compound, symmetry, case, functional, remark, result, measured
HfZr2Pt3Ni3Zn3, Imm2, -, r2SCAN meta-GGA, -, average distance d_avg from Zr to the 8 nearest atoms 2.714 Å, -
Ti4LiAg, P4/mmm, -, DFT (PBEsol), -, resistivity–mean free path product in the basal plane 19.31 10⁻¹⁶ Ω m²; c-axis resistivity–mean free path product 15.54 10⁻¹⁶ Ω m²; VRH Poisson's ratio 0.297; polycrystalline P-wave velocity 4.611 km/s; transverse sound velocity v_t of the polycrystalline aggregate 2.479 km/s; Debye temperature from elastic constants 318.4 K, -
WMo2Pt, Ama2, -, optB88-vdW, -, electronic DOS in a window of about ±0.2 eV centered on the Fermi energy 0.906 states/eV per atom, -
Hf3Mo, Immm, constrained to the Ti3Mo lattice, DFT (PBEsol), -, lowest ω_opt(Γ) (< 0 if imaginary) 49.65 cm-1, -
CsH, R3m, -, r2SCAN meta-GGA, -, atomic volume 32.0 A^3/atom, CsH (Fm-3m): volume = 32.40 Å³/atom (diffraction)
Li2CuAs, F-43m, -, DFT (PBEsol), without LO-TO splitting, top zone-centre optical mode 407 cm-1, -
InGa3AlAs5, Imm2, -, PET-OMat-S (machine-learned potential), -, atomic volume 24.9 A^3/atom, -
Sr2N2Cl, C2/c, -, PET-OMAD-S (machine-learned potential), without LO-TO splitting, top zone-centre optical mode 1291 cm-1, -